DFT results

formula & symmetry & case & theory & remark & result \\
\hline
SnGaBa$_{3}$H$_{5}$ & #160 & gap: HSE06, wavelength: 589, thickness: 500 & r2SCAN with independent particles and HSE06's gap, where absorption reaches 1 per μm & by direct transitions alone, 0.45 eV above the indirect gap & photon energy at which absorption reaches 1 per μm 1.47 eV \\
Ru$_{3}$ReTi$_{2}$Ge$_{2}$ & #224 & - & r²SCAN & - & net magnetic moment 0.00 μB per atom \\
Tc$_{2}$AcNaO$_{6}$ & #63 & - & r2SCAN+rVV10 & - & net magnetic moment 0.00 μB per atom \\
BaNi3FeO8 & C2/m & - & derived from a Pourbaix diagram (r2SCAN+U, with tabulated energies of ions and oxides) & - & largest driving force per Ni atom to decompose in water at pH 14 from 0.6 to 1.5 V 1.33 eV \\